Simulation summary

formula & space group & system & measured & functional & result \\
\hline
Ba3Ti2VN6 & P4/nmm & - & - & r2SCAN & calculated band gap 0.00 eV \\
Cr2Sn2S5 & Pc & - & - & r2SCAN+rVV10 & formation energy -0.78 eV per atom \\
Co$_8$Ge & I4/mmm, tetragonal & double counting: fixed, bands: pbesol, kelvin: 600 & - & PBEsol+DMFT at 600 K with a fixed double counting, paramagnetic & paramagnet's gap by DMFT 0.0 eV; mass enhancement by DMFT 1.95; electronic heat capacity coefficient γ by DMFT, per formula unit 124.3 mJ/(mol K²); paramagnet's largest lasting local moment along one axis by DMFT 0.62 μB; largest instantaneous local moment along one axis by DMFT 1.55 μB \\
AgGaO$_5$Si & P1, triclinic & - & - & r2SCAN & net magnetic moment 0.01 μB per atom \\
BeO$_2$Ru$_{35}$ & P3m1, trigonal & - & - & r2SCAN & net magnetic moment 0.00 μB per atom \\
FeGeO$_5$V & C2/c, monoclinic & - & - & r2SCAN+U & net magnetic moment 0.38 μB per atom \\
CuMgMnPtSe$_4$ & P4/nmm, tetragonal & - & - & r2SCAN+rVV10 & density 7.29 g/cm³; energy above competing phases 154 meV/atom; cohesive energy 3.91 eV/atom; states at Fermi level 0.28 per eV per atom \\
bixbyite O$_3$Ti$_2$ & - & - & O3Ti2 (R-3c): density 4.56 g/cm³ & r2SCAN+U & density 4.32 g/cm³; energy above competing phases -44 meV/atom \\
BiFSb & P2$_1$/c, monoclinic & - & - & r2SCAN+rVV10 & density 7.83 g/cm³; energy above competing phases 45 meV/atom; cohesive energy 3.23 eV/atom; states at Fermi level 0.07 per eV per atom \\
HgO$_3$Pb & R$\bar{3}$c, rhombohedral & - & - & r2SCAN & volume 14.1 Å³ per atom \\
As$_2$CrSnSr & C2/m, monoclinic & - & - & r2SCAN & volume 25.8 Å³ per atom \\
AgAu$_5$Se$_3$ & P$\bar{3}$m1, trigonal & - & - & r2SCAN+rVV10 & volume 23.8 Å³ per atom \\
GaKTe$_2$ & I$\bar{4}$2d, tetragonal & - & - & HSE06 & formation energy -0.79 eV per atom \\
CuMn$_3$O$_4$ & C2/m, monoclinic & - & - & r2SCAN+U & states at Fermi level 0.349 per eV per atom \\
Mo$_2$N$_6$W & P1, triclinic & - & - & r2SCAN & net magnetic moment 0.00 μB per atom \\
AlGeSe & P$\bar{3}$m1, trigonal & - & - & an optimally tuned hybrid (PBE-based) & tuned share of exact exchange at short range 24.9 %; spread of the Wannier function that it's tuned on 2.28 Å² \\
W3MnCo4B4 & Pm & (110) surface & - & r2SCAN & surface energy 3.48 J/m² \\
C$_{14}$LiS$_4$TiV & P1, triclinic & - & - & r2SCAN & volume 12.2 Å³ per atom \\
CaMn2GeN4 & Pc & - & - & r2SCAN & volume 11.3 Å³ per atom \\
NaHgAs & F-43m & - & - & r2SCAN+rVV10 & density 7.12 g/cm³; energy above competing phases 38 meV/atom; cohesive energy 1.95 eV/atom; states at Fermi level 0.01 per eV per atom \\
Sc$_7$Si$_3$ & P6$_3$mc, hexagonal & - & - & r2SCAN & net magnetic moment 0.08 μB per atom \\
GaN & P4$_2$/mnm, tetragonal & - & GaN (P63mc): volume 11.52 Å³/atom (diffraction) & r2SCAN & volume 11.9 Å³ per atom \\
Be$_3$MgP$_4$Si & P6$_3$mc, hexagonal & (11$\bar{2}$0) face & - & r2SCAN & surface energy 0.85 J/m² \\
Au$_3$KTe$_2$ & P$\bar{3}$m1, trigonal & - & - & r2SCAN+rVV10 & shear modulus 9 GPa; Young's modulus 23 GPa \\